{"compound": "CaAg5", "space_group": "P6/mmm, #191", "method": "MACE-MPA-0 (machine-learned potential)", "cell volume per atom [Å³ per atom]": 21.7}
{"compound": "TaNb2C3", "space_group": "R32, #155", "system": "+1.5% axial strain in the [0001] direction", "method": "PET-MAD-S 1.6 (machine-learned potential)", "cell volume per atom [Å³ per atom]": 11.8}
{"compound": "CdIn2Te4", "space_group": "Fmm2, #42", "method": "r2SCAN meta-GGA", "cell volume per atom [Å³ per atom]": 36.2, "experiment": "CdIn2Te4 (I-4): volume = 34.10 Å³/atom (diffraction)"}
{"compound": "ordered In0.25Al0.75As", "space_group": "P-43m, #215", "system": "+0.75% axial strain in the [001] direction", "method": "GFN1-xTB (tight binding)", "cell volume per atom [Å³ per atom]": 22.6}
{"compound": "Sr3FeO4F", "space_group": "I4/mcm, #140", "method": "PBE+U", "cell volume per atom [Å³ per atom]": 15.1}
{"compound": "InGaP2", "space_group": "P3m1", "method": "GGA-PBEsol", "cell volume per atom [Å³ per atom]": 22.7}
{"compound": "wurtzite AlN", "space_group": "P6_3mc, #186", "system": "-1% axial strain in the [0001] direction", "method": "GGA-PBEsol", "cell volume per atom [Å³ per atom]": 10.5, "experiment": "unstrained AlN (P63mc): volume = 10.43 Å³/atom (diffraction)"}
{"compound": "NbW3S7Se", "space_group": "Pm, #6", "system": "-2% axial strain in the [100] direction", "method": "GFN1-xTB (tight binding)", "cell volume per atom [Å³ per atom]": 16.8}
{"compound": "ordered Si0.5Ge0.5", "space_group": "P6_3/mmc, #194", "method": "GGA-PBEsol", "cell volume per atom [Å³ per atom]": 17.6}
{"compound": "B2 MgY", "space_group": "Pm-3m, #221", "method": "r2SCAN meta-GGA", "cell volume per atom [Å³ per atom]": 27.7, "experiment": "volume = 27.65 Å³/atom (diffraction)"}
{"compound": "B2 TiRh", "method": "GGA-PBE", "cell volume per atom [Å³ per atom]": 15.0, "experiment": "TiRh (P4/mmm): volume = 14.95 Å³/atom (diffraction)"}
{"compound": "LaTaO4", "space_group": "P-4m2", "method": "SevenNet-0 (machine-learned potential)", "cell volume per atom [Å³ per atom]": 12.5, "experiment": "LaTaO4 (Cmc21): volume = 13.72 Å³/atom (diffraction)"}
{"compound": "InGa2PAs2", "space_group": "P3m1, #156", "method": "GGA-PBE", "cell volume per atom [Å³ per atom]": 24.6}
{"compound": "YCd4SbO4", "space_group": "P4/mmm", "method": "SevenNet-l3i5 (machine-learned potential)", "cell volume per atom [Å³ per atom]": 18.7}
{"compound": "TaSiC2", "space_group": "P3m1", "method": "GGA-PBE", "cell volume per atom [Å³ per atom]": 12.5}
{"compound": "Sc5In2N7", "space_group": "Immm", "system": "-1.6% uniaxial strain along [100]", "method": "GGA-PBEsol", "cell volume per atom [Å³ per atom]": 11.5}
{"compound": "K3Cl2I", "space_group": "P-6m2, #187", "method": "SevenNet-l3i5+D3(BJ) (machine-learned potential)", "cell volume per atom [Å³ per atom]": 34.9}
{"compound": "Al2NP", "space_group": "P3m1", "method": "r2SCAN meta-GGA", "cell volume per atom [Å³ per atom]": 14.9}
{"compound": "ordered Ta0.5Nb0.5Si2", "space_group": "P2, #3", "method": "PET-MAD-S 1.6 (machine-learned potential)", "cell volume per atom [Å³ per atom]": 14.4}
{"compound": "CdAl2SnO6", "space_group": "P-3m1, #164", "method": "rev-vdW-DF2", "cell volume per atom [Å³ per atom]": 11.8}
{"compound": "bcc Fe", "method": "DFT-LDA", "cell volume per atom [Å³ per atom]": 10.4, "experiment": "volume = 11.64 Å³/atom (10 K, diffraction)"}
{"compound": "Pb2TiO4", "space_group": "I4/mmm, #139", "method": "MACE-MPA-0 (machine-learned potential)", "cell volume per atom [Å³ per atom]": 14.5}
{"compound": "ordered TlGaSe0.5Te1.5", "space_group": "Fmm2, #42", "system": "+1% biaxial strain parallel to (100)", "method": "PET-OMat-S (machine-learned potential)", "cell volume per atom [Å³ per atom]": 32.0}
{"compound": "ordered In0.4Ga0.2Al0.4P", "space_group": "Cm, #8", "method": "PET-MAD-S 1.6 (machine-learned potential)", "cell volume per atom [Å³ per atom]": 22.4}